Computed values

- La3S6Sc (P3m1, No. 156): vdW-DF3-opt2 calculated E_g^dir 1.821 eV
- CLiNS (R3m, No. 160): MS2 calculated E_g^dir 5.219 eV
- Be2MgS2Se (Cc, No. 9), -2.4% strain applied along the [001] axis: r2SCAN+D4 calculated E_g^dir 3.431 eV
- ZrSe2Br2 (C2/m), -3.6% biaxial strain in the (001) plane, other dimensions held: MS-PBEl calculated E_g^dir 1.491 eV
- YLu3S8 (P1): PBEsol calculated E_g^dir 1.956 eV
- AsGa5PSb3 (R3m, No. 160): PBE0 calculated E_g^dir 0.644 eV
- indium phosphate (I-4, No. 82): HSE06 calculated E_g^dir 5.674 eV
- thallium tungstate (I-42m, No. 121): HSE12 calculated E_g^dir 4.881 eV, hole eff. mass (directional harmonic avg.) 0.890 m_0
- CdLi2MgSb2 (P-4m2, No. 115): r²SCAN calculated E_g^dir 1.403 eV
- Al2Mg2S3Te2 (P-3m1, No. 164), -1.6% (0001) biaxial strain: r2SCAN+D3(BJ) calculated E_g^dir 3.269 eV
- Cl6Cs2LiTl (Fm-3m, No. 225): HSE06 calculated E_g^dir 2.848 eV
- KNa2P (Pmmn), +0.75% biaxial strain in the (001) plane: RS-DDH calculated E_g^dir 1.094 eV
- ZrSn2S3Se3 (P3m1), +1.5% uniaxial strain along [11-20], other dimensions held: HSE06+D3(BJ) calculated E_g^dir 1.912 eV, E(ε) − E(0) 2.106 meV/atom, applied uniaxial stress (σ > 0 for tension) 1.917 GPa
- AsN2F5 (Immm): DSH+SOC calculated E_g^dir 11.62 eV
- S2SeTe2Zn5 (Cm, No. 8), -1% (001) biaxial strain: HSE06 calculated E_g^dir 1.950 eV, E(ε) − E(0) 1.448 meV/atom, average in-plane stress (σ_xx + σ_yy)/2 (tensile > 0) -0.978 GPa
- AuZrAsO5 (C2/c): HSE06 calculated E_g^dir 3.607 eV
- Cs4GeS6Si (Cm, No. 8): HSE06 calculated E_g^dir 3.673 eV
- AlGa3N4 (P-43m, No. 215), +1.6% strain applied along the [001] axis: GLLB-SC calculated E_g^dir 3.704 eV [expt.: AlGa3N4 (alloy, P63mc): band gap 3.95 eV (film, 106 nm, 300 K, spectroscopic ellipsometry)]
- LuAP (Imma, No. 74): HSE06 calculated E_g^dir 6.266 eV
- AgKSe (P4/nmm, No. 129), applied [001]–[110] shear of +3.6%: DD-r2SCANH calculated E_g^dir 1.898 eV
- BaBiO6V (P312, No. 149): r2SCAN+D3(BJ) calculated E_g^dir 1.360 eV
- Cd2Hg2S2SeTe (Pm, No. 6), +2% strain applied along the [010] axis: Hartree-Fock calculated E_g^dir 6.128 eV
- InN3Sc2 (Immm, No. 71), at a pressure of 5 GPa: HSE06 calculated E_g^dir 2.908 eV
- HgAlSBr (Cm): mTASK calculated E_g^dir 3.572 eV
- HfZr2SiC4 (P3m1), +1.5% biaxial strain in the (11-20) plane: r²SCAN calculated E_g^dir 1.196 eV
- CaO6PbSrZr (R3, No. 146), +1.6% strain applied along the [1-100] axis: HSEsol+SOC calculated E_g^dir 3.974 eV
- rock salt calcium oxide (Fm-3m, No. 225), -0.8% strain applied along the [110] axis: TPSSh calculated E_g^dir 5.072 eV [expt.: unstrained CaO (NaCl type, Fm-3m): smallest direct gap 6.88 eV (single crystal, 2 K, direct gap at X point)]
- Cl6CsLaNa2 (R3, No. 146), cell parameters taken from CsNa2YCl6: PBEsol calculated E_g^dir 4.541 eV
- BrIP2Zn4 (I-4, No. 82): M06-SX calculated E_g^dir 2.866 eV
- CuBS2 (I-42d), +2.25% biaxial strain in the (100) plane: HISS calculated E_g^dir 3.409 eV [expt.: unstrained CuBS2 (I-42d): band gap 3.61 eV (powder, UV-Vis diffuse reflectance)]
- InLuSe2 (R3m, No. 160), -0.5% (0001) biaxial strain: HISS calculated E_g^dir 2.562 eV, E(ε) − E(0) 0.377 meV/atom, average in-plane stress (σ_xx + σ_yy)/2 (tensile > 0) -0.434 GPa
- Fr2Ga2OP2 (C2/m, No. 12): r2SCANh calculated E_g^dir 1.977 eV